| Formula | Symmetry | Case | measured | Method | Remark | Result |
|---|---|---|---|---|---|---|
| ordered Ba2Zn0.75Hg0.25As0.5P1.5 | P1, triclinic | - | - | SevenNet-0 (machine-learned potential) | - | average volume per atom 32.0 Å³/atom |
| Sr2NiCuAs2 | P-6m2, hexagonal | neutral antisite Cu on the As sublattice (Cu_As) (next to 3 Ni), 24-atom cell | - | DFT (r2SCAN) | doubtful | density of electronic states g(E) within roughly 0.4 eV on either side of the Fermi level 0.385 states/eV per atom |
| TaSiC2 | P-4m2, tetragonal | neutral antisite C on the Si sublattice (C_Si), 32-atom cell | - | rev-vdW-DF2 | - | density of electronic states g(E) within roughly 0.4 eV on either side of the Fermi level 0.274 states/eV per atom |
| CsAg3Se2 | C2/m, monoclinic | (100)-oriented surface, 7.6 Å film | - | DFT (r2SCAN) | - | E_vac − E_CBM 3.02 eV |
| V4ZnC2S | P-6m2, hexagonal | (11-20)-oriented surface, 4.5 Å film | - | r²SCAN+D3(BJ)-ATM | - | density of electronic states g(E) within roughly 0.2 eV on either side of the Fermi level 0.564 states/eV per atom |
| CuNbO3 | R-3, rhombohedral | - | CuNbO3 (C2/m): volume 13.54 Å³/atom (diffraction) | DFT (PBEsol) | - | average volume per atom 11.1 Å³/atom |
| Ti2Ta2Co4Al5Ni3 | Cm, monoclinic | - | - | BEEF-vdW | doubtful: it includes the strain energy of another functional's geometry | alloy formation enthalpy from the Pmm2 parent compounds TiTaCo2Al4 and TiTaCo2Ni4 73.13 meV atom⁻¹ |
| Mg2AgInSe4 | Cm | (010) surface, 10.6 Å film | - | hybrid DFT (HSE06) | - | ionisation energy 5.99 eV |
| ordered Ga0.6Al0.4P0.6Sb0.4 | R3m, rhombohedral | (11-20)-oriented surface, 6.1 Å film | - | DFT (r2SCAN) | - | E_vac − E_CBM 4.84 eV |
| SnSi3CGe3 | Pmm2 | P substituting for C, 1 in 4 | - | DFT (r2SCAN) | - | density of electronic states g(E) within roughly 0.4 eV on either side of the Fermi level 0.119 states/eV per atom |
| C15 NbCr2 | Fd-3m | In substituting for Cr, 1 in 16 | - | DFT (LDA) | - | density of electronic states g(E) within roughly 0.4 eV on either side of the Fermi level 1.035 states/eV per atom |
| Ti2Pd2InSb | Fdd2, orthorhombic | neutral Ti interstitial (Ti_i), 24-atom cell | - | DFT (PBEsol) | doubtful: the moment doesn't fit the electron count, so bands are partly filled on this k-mesh | net μ_spin per cell 3.365 Bohr magnetons; largest local spin magnetic moment μ_spin 1.218 Bohr magnetons |
| HfZr2SnO8 | P-42m, tetragonal | - | - | TM | - | conduction-band effective mass 1.08 mₑ |
| ordered ZnGeP1.5As0.5 | C2, monoclinic | - | - | DFT (LDA) | - | average volume per atom 20.0 Å³/atom |
| Mg4CoRh3Si2 | Amm2, orthorhombic | - | - | DFT (r2SCAN) | - | density of electronic states g(E) within roughly 0.4 eV on either side of the Fermi level 0.429 states/eV per atom; alloy formation enthalpy from the P4/mbm parent compounds Mg2Co2Si and Mg2Rh2Si 7.413 meV atom⁻¹ |
| Mg2PdAu3Zn10 | Cm, monoclinic | - | - | hybrid DFT (HSE06) | - | theoretical E_gap 0.00 eV |